Nb3N4 (I-43m) | r2SCAN | magnetic moment 0.0 μB per atom
TiGeAs (#129) | r2SCAN | modulus of rigidity (G) 85 GPa | E-modulus 208 GPa
CsBi (#14) | HSE06 | theoretical direct gap Eg^dir 0.71 eV
NaGeTaO5 (#15) | HSE06+D3 | V/N 13 Å³ per atom; vs measured: volume 12.75 Å³/atom (diffraction)
Ge3N4 (#31) | r2SCAN | enthalpy of formation -0.1 eV/atom; vs measured: Ge3N4 (phase not stated): formation enthalpy -65.3 kJ/mol (298 K)
Bi2Sb2Te3 (R-3m) | r2SCAN+D4 | crystal density 7.30 g/cm^3 | energy above the convex hull of competing phases 16 meV/atom | N(EF) 0.022 per eV per atom
CaRhIn2 (#63) | r2SCAN | width of the energy window where the principal components of Re ε differ in sign 0.00 eV | C* value in CIELAB colour space 5 | CIE 1976 lightness (L*) 76 | a* value 3 | CIELAB b* 4 | plasma energy (minimum over polarisation directions) 3.40 eV
(0001)-oriented layered LiCoO2 surface, spin-paired calculation | r2SCAN+U | ionization potential 3.2 eV
PbHfV2O8 (#2) | r2SCAN | modulus of rigidity (G) 44 GPa | E-modulus 116 GPa
RuIr2 (#62) | HSE06 | crystal density 19.59 g/cm^3 | energy above the convex hull of competing phases 46 meV/atom
Be2Mn2Al3Rh5Se16 (P2/m) | r2SCAN | theoretical energy band gap 0.0 eV
LaNdAl2O6 (#155), temperature: 300 | r2SCAN | r2SCAN Boltzmann-transport lattice thermal conductivity κl along the best-conducting direction at 300 K 8.40 W/(m·K) | mean κ_lat at 300 K with no phonon–isotope scattering (r2SCAN phonon BTE) 6.96 W/(m·K) | 4-phonon to total scattering rate ratio for heat-carrying modes (phonon BTE, r2SCAN, 300 K) 12.2 % | cutoff MFP giving half of the total lattice thermal conductivity at 300 K by the BTE with the r2SCAN meta-GGA 3.3 nm | r2SCAN phonon thermal conductivity in the a direction at 300 K from Boltzmann transport theory 6.21 W/(m·K) | b-axis lattice thermal conductivity at 300 K from the Boltzmann transport equation with r2SCAN 6.21 W/(m·K)
(130)-oriented TaIrAl surface (#63) | r2SCAN | work function Φ 4.7 eV
Mo2CuIn8 (#123), spin-orbit: if heavy | isotropic Eliashberg theory in r2SCAN | superconducting transition temperature from isotropic Eliashberg theory 0.0 K
Pb3Sb4O9 (#146) | HSE06 | theoretical direct gap Eg^dir 3.04 eV | theoretical Eg (with SOC) 2.79 eV | crystal density 6.71 g/cm^3 | energy above the convex hull of competing phases 48 meV/atom
Mg6Ti2TaO5N4 (#164) | r2SCAN | V/N 10 Å³ per atom
(111)-oriented Ti6Ru5OsP6 surface (#38) | r2SCAN+rVV10 | surface energy per unit area 2.2 J m⁻²
lithiated spinel LiTiO2 | r2SCAN | crystal density 3.97 g/cm^3 | energy above the convex hull of competing phases 37 meV/atom | N(EF) 0.35 per eV per atom; vs measured: LiTiO2 (Fm-3m): density 3.8 g/cm³ (powder, cubic, disordered Li and Ti)
(110)-oriented Zn2GaTaN4 surface (#82) | r2SCAN (remark: may be polar) | surface energy per unit area 2.1 J m⁻²
FeTaN2 (#194) | r2SCAN | bulk modulus 285 GPa
(010)-oriented Y3As2Se surface (#71) | r2SCAN | surface energy per unit area 0.7 J m⁻²
Mg3VO4 (#221), temperature: 300 | Boltzmann equation in r2SCAN+U (remark: without scattering by spins) | lattice thermal conductivity anisotropy κ_max/κ_min at 300 K (r2SCAN+U, BTE) 1.00
Lu4GeAs3 (Pm-3m) | r2SCAN | crystal density 9.02 g/cm^3 | energy above the convex hull of competing phases 58 meV/atom | cohesive energy (E_coh) 5.16 eV/atom | N(EF) 0.25 per eV per atom
Fe4Co3Al (#229) | r2SCAN | enthalpy of formation -0.1 eV/atom
TaMoNiBe3 (#160) | r2SCAN | enthalpy of formation -0.3 eV/atom
FeAsO4 (#60), temperature: 300 | r2SCAN+U | 4-phonon to total scattering rate ratio τ_4ph⁻¹/τ_tot⁻¹ for heat-carrying modes (phonon BTE, r2SCAN+U, 300 K) 2.6 % | Λ50 (r2SCAN+U phonon BTE, 300 K) 55.6 nm
(10-10)-oriented BaAg4Cd surface (#187) | r2SCAN | surface energy per unit area 0.7 J m⁻²
Ba4BiGaSb2O12 (#83) | r2SCAN+rVV10 | average LO phonon energy 57 meV | total (electronic + ionic) dielectric constant used for polaron modeling 27.5
AgCu4Ta3O12 (P-1), temperature: 300 | Boltzmann equation in r2SCAN+U (remark: without scattering by spins) | r2SCAN+U direction-averaged lattice thermal conductivity κL at 300 K 3.28 W/(m·K) | r2SCAN+U BTE phonon thermal conductivity κph in the direction of poorest heat conduction at 300 K 3.05 W/(m·K) | lattice thermal conductivity anisotropy κ_max/κ_min at 300 K (r2SCAN+U, BTE) 1.18
(10-13)-oriented YInAl surface (#194) | r2SCAN | work function Φ 3.9 eV
SnO2 (Pnma) | r2SCAN | magnetic moment 0.0 μB per atom
YGeTe3 (#36), temperature: 900, bands: hse06, carriers: holes, doping: 19 | strained cells' stresses (r2SCAN+rVV10) | longitudinal modulus used as AMSET input 40 GPa